DFT results

With MACE-MPA-0+D3(BJ) (machine-learned potential), we obtain for the Bi_Sn defect in berndtite (SnS2) in #164 (1 out of 9) a substitution energy of 1.1 eV.
Calculations on CoAl5 in P-3m1 with DFT-r2SCAN yield a volume of 15 Å³ per atom.
Calculations on a sheet of Hf3SnSe8 in P2/m (1 layer) with HSE06+D3 yield a theoretical smallest direct gap of 1.094 eV.
Calculations on N substituting for O (site 1 of 2) in AcCd2BiO6 in R3 (1 in 18) with DD-RSH-CAM (remark: doubtful) yield a theoretical widest gap near the Fermi level of 2.657 eV.
With DFT-r2SCAN, we obtain for the (11-20) rhombohedral SrBiO3 surface in #148 (9.1 Å thick film) a theoretical smallest direct gap of 1.401 eV.
With DFT-r2SCAN, we obtain for the (110) tetragonal Ca3Mg4Sc surface in #123 (8.0 Å thick film) a mean distance to the nearest neighbour of 3.234 Å, a distance between the film's outermost nuclei of 5.809 Å and a shortest distance between two atoms of 2.973 Å.
With DFT-HSE06, we obtain for the (100) orthorhombic InMnF3 surface in #40 (4.1 Å thick film) (remark: not the ground state) an electron affinity of 2.3 eV.
With DFT-HSE06, we obtain for the (100) surface of CaMg2Cu4 in I4/mmm (9.9 Å film) a work function of 3.8 eV.
When In5P2As3 (alloy, F-43m) is measured, the band gap is 0.79 eV (film, 77 K, photoluminescence). Calculations on tetragonal In5P2As3 in #119 with DFT-HSE06 yield a theoretical band gap of 0.7 eV.
With N12, we obtain for hexagonal BaSi2 in #191 a density of states within about 0.4 eV of the Fermi level of 0.477 states/eV per atom.
Calculations on hexagonal NbPtGe in #187 with DFT-HSE06 (remark: doubtful: it includes the strain energy of another functional's geometry) yield a formation energy of -0.6 eV per atom.
With DFT-HSE06, we obtain for the P_N defect (site 2 of 4) in monoclinic Sc5Al3N8 in #10 (1 out of 16) (remark: doubtful: it includes the strain energy of another functional's geometry) a substitution energy of 4.6 eV.
Calculations on the Ag_Ca defect in rhombohedral CaNbO3 in #161 (1 out of 6) with r2SCAN+rVV10 yield a substitution energy of 4.1 eV.
Calculations on the (100) tetragonal Ga2AlNP2 surface in #119 (5.5 Å thick film) with r2SCAN+D3(BJ) yield an ionization energy of 5.3 eV.
With DFT-r2SCAN, we obtain for the Mn_Ge defect in tetragonal MgGeP2 in #122 (1 out of 8) a substitution energy of 0.7 eV.
With DFT-PBEsol, we obtain for the N_i⁰ defect in monoclinic In2Ga2AlN5 in #8 (30-atom supercell) a theoretical gap between filled and empty levels of 0.000 eV.
With DFT-r2SCAN, we obtain for the (100) surface of Mo2RuTe4 in P-1 (13.8 Å film) an electron affinity of 4.4 eV.
With DFT-PBEsol, we obtain for the (001) cubic V4AgTe8 surface in #216 (10.9 Å thick film) a magnetic moment of 0.5 μB per atom.
Calculations on the Y_Pd defect in pyrite-type PdN2 in #205 (1 out of 8) with PET-OMat-S (machine-learned potential) yield a substitution energy of -3.7 eV.
Calculations on Hf substituting for Gd in Gd2Ti2O7 in Fd-3m (1 in 8) with DFT-r2SCAN yield a net spin moment of the cell of 50 μB and a largest spin moment on one atom of 6.914 μB.
With WC, we obtain for monoclinic Cu4SnSiSe2Te4 in #8 a density of states within about 0.4 eV of the Fermi level of 0.283 states/eV per atom.
Calculations on Fe substituting for Co in ScCoTiSi2 in C2/m (1 in 6) with DFT-r2SCAN yield a substitution energy of 0.6 eV.
With r2SCAN+SOC, we obtain for the (101) tetragonal TiNb2Mo3 surface in #123 (12.0 Å thick film) (remark: doubtful: it includes the strain energy of another functional's geometry) a surface energy of 2.9 J/m².
With DFT-PBEsol, we obtain for a (0001) film of Y3Co2 (about 12 Å thick, with Dy for the outermost Y) a mean distance to the nearest neighbour of 2.747 Å, a height between the outermost atoms of 9.668 Å and a distance from a replaced site to the nearest atom of the rest of the film of 2.787 Å.
With DFT-r2SCAN, we obtain for the (10-11) rhombohedral Au4Zn surface in #166 (5.0 Å thick film) a work function of 4.8 eV.
Calculations on the Sb_Si defect (site 2 of 2) in trigonal Pd2Si in #157 (1 out of 9) with r2SCAN+SOC yield a density of states within about 0.4 eV of the Fermi level of 0.183 states/eV per atom.
Calculations on the Ag_Ir defect in cubic Ti2CrIr in #225 (1 out of 8) with DFT-PBEsol yield a lattice constant a of 6.076 Å, a mean distance from the doped site to its 8 nearest neighbours of 2.693 Å and a change in volume per atom of 0.704 %.
Calculations on the (110) orthorhombic PtAu3 surface in #47 (11.6 Å thick film) with DFT-HSE06 yield a density of states within about 0.2 eV of the Fermi level of 0.261 states/eV per atom.
With DFT-r2SCAN, we obtain for the (11-20) trigonal Ni2AgAl3 surface in #156 (4.2 Å thick film) a work function of 4.5 eV.
With DFT-HSE06, we obtain for Rb2PbCd2Se4 in C2/m (remark: doubtful) a hole mass (harmonic mean over directions) of 0.966 m_e.
With DFT-PBEsol, we obtain for monoclinic CdHgTe2 in #8 a volume of 35 Å³ per atom.
Calculations on the (10-10) trigonal IrPt2 surface in #164 (7.2 Å thick film) with MS0 (remark: doubtful) yield a density of states within about 0.2 eV of the Fermi level of 1.374 states/eV per atom.